Simulation summary

DFT-r2SCAN run on CuAu-ordered GaInSb2 (remark: without LO-TO splitting) finished: highest Γ-point phonon frequency = 200 cm^-1
SevenNet-l3i5 (machine-learned potential) run on CuFeMn2O6 [R3] (remark: without LO-TO splitting) finished: highest Γ-point phonon frequency = 477 cm^-1
DFT-PBEsol run on W3Nb2 [I4/mmm, #139] (remark: without LO-TO splitting) finished: highest Γ-point phonon frequency = 257 cm^-1
DFT-PBEsol run on MoS2, nanosheet, +1.6% uniaxial strain in its plane, at right angles to a shortest lattice vector, other dimensions held (remark: without LO-TO splitting) finished: highest Γ-point phonon frequency = 468 cm^-1
MACE-MPA-0 (machine-learned potential) run on Pb2ZrSnO6 [P4mm, #99] (remark: without LO-TO splitting) finished: highest Γ-point phonon frequency = 683 cm^-1
MACE-MPA-0 (machine-learned potential) run on YTiSi [P4/nmm, #129] (remark: without LO-TO splitting) finished: highest Γ-point phonon frequency = 277 cm^-1
MACE-MPA-0 (machine-learned potential) run on B2 TiCo (remark: without LO-TO splitting) finished: highest Γ-point phonon frequency = 158 cm^-1
PET-OMat-S+D3(BJ) (machine-learned potential) run on trigonal Te, -1.5% uniaxial strain along [1-100] (remark: without LO-TO splitting) finished: highest Γ-point phonon frequency = 136 cm^-1; vs experiment: unstrained Te (hexagonal (trigonal) tellurium, P3121): highest zone-centre phonon 141.1 cm⁻¹ (Raman)
PET-OMat-S (machine-learned potential) run on Zn6SeS2Te3 [P31m], -0.8% biaxial strain in the (0001) plane (remark: without LO-TO splitting) finished: highest Γ-point phonon frequency = 283 cm^-1
DFT-r2SCAN run on alpha-Na2MoO4, +1% uniaxial strain along [001], other dimensions held (remark: without LO-TO splitting) finished: highest Γ-point phonon frequency = 907 cm^-1; vs experiment: unstrained Na2MoO4 (cubic spinel, Fd-3m): highest zone-centre phonon 888 cm⁻¹ (powder, 300 K, Raman spectroscopy)
DFT (LDA) run on LiIn3 [Pm-3m, #221] (remark: without LO-TO splitting) finished: highest Γ-point phonon frequency = 241 cm^-1
PET-OMAD-S (machine-learned potential) run on Hf6NbC4N3 [R3m, #160] (remark: without LO-TO splitting) finished: highest Γ-point phonon frequency = 680 cm^-1
EAM (force field) run on WMoAl10 [P312] (remark: without LO-TO splitting) finished: highest Γ-point phonon frequency = 280 cm^-1
SevenNet-l3i5 (machine-learned potential) run on Ga2AlAs3 [Imm2, #44], +2% biaxial strain in the (001) plane, other dimensions held (remark: without LO-TO splitting) finished: highest Γ-point phonon frequency = 311 cm^-1
DFT-PBEsol run on YSc2Al3N6 [Cm] (remark: without LO-TO splitting) finished: highest Γ-point phonon frequency = 690 cm^-1
revPBE run on NbP [I41md, #109], -3% biaxial strain in the (001) plane (remark: without LO-TO splitting) finished: highest Γ-point phonon frequency = 393 cm^-1; vs experiment: unstrained NbP (I41md): highest zone-centre phonon 391 cm⁻¹ (single crystal, Raman at room temperature)